Simulation summary

rev-vdW-DF2 gives BSe (Fmm2) a volume per atom of 16.5 Å³ per atom.

r²SCAN predicts that HfTaIr2 (Pm, No. 6) has an electronic density of states near the Fermi level (within about 0.2 eV) of 0.533 states/eV per atom, an average Fermi velocity of 4.190 10⁵ m/s, a Drude ħω_p (rms average over x, y and z) of 4.202 eV and a direction-averaged resistivity scaling figure of merit (ρ0λ) of 13.97 10⁻¹⁶ Ω m².

PET-MAD-S 1.6 (machine-learned potential) gives Hf4AuGaN2 (P-6m2, No. 187) a volume per atom of 15.6 Å³ per atom.

PET-MAD-S 1.6 (machine-learned potential) gives Ag4AuSn (C2, No. 5) (-3.6% [001] uniaxial strain) a volume per atom of 18.2 Å³ per atom.

r2SCAN+D3(BJ)-ATM predicts that wurtzite GaP (P63mc, No. 186) (under biaxial strain of +1.5% in the (11-20) plane) has a theoretical direct band gap of 1.692 eV. In the lab, GaP (wurtzite, P63mc) shows a band gap of 2.13 eV (nanostructure, 4 K).

GGA-PBEsol gives Na3GaI4 (I4/mmm, No. 139) an incompressibility of 18 GPa.

optB86b-vdW predicts that SrLa2AlN (P4/mmm, No. 123) has an electronic density of states near the Fermi level (within about 0.2 eV) of 0.648 states/eV per atom.

MGGAC predicts that 2H-SnS2 (P-3m1) (+0.8% uniaxial strain along [11-20]) has a theoretical direct band gap of 2.775 eV. Measurements on unstrained SnS2 (CdI2 type, P-3m1) find a smallest direct gap of 2.88 eV (single crystal, forbidden direct transitions, optical absorption).

rev-vdW-DF2 gives La2Pd2SnAs (P-6m2) an electronic density of states near the Fermi level (within about 0.2 eV) of 0.524 states/eV per atom.

HSE predicts that KLiZnO2 (P3m1, No. 156) has a theoretical direct band gap of 3.483 eV.

GGA-PBEsol gives Ru2Ti2CN (Pm, No. 6) (remark: doubtful: it relaxed to a cell whose proportions differ from the given one's by over 8%) a volume per atom of 11.5 Å³ per atom.

GGA-PBEsol predicts that ScAl4Sb2P3 (P1, No. 1) has a total (electronic + ionic) dielectric constant of 13.8.

GGA-PBEsol predicts that SbRh3 (Pm-3m, No. 221) has an EPC constant λ of 0.188 and an electronic mean free path at T = 300 K of 9.172 nm.

r²SCAN predicts that Ba2AgGa (R3m, No. 160) has a lowest optical-branch frequency at the BZ center (negative for an imaginary mode) of 52.52 cm-1.

SevenNet-l3i5 (machine-learned potential) predicts that In5Ga (C2/m) has a lowest optical-branch frequency at the BZ center (negative for an imaginary mode) of -35.48 cm-1.

HISS gives Hg3S2Se (Imm2, No. 44) a theoretical direct band gap of 0.546 eV and a mh* (harmonic average over directions) of 0.147 mₑ.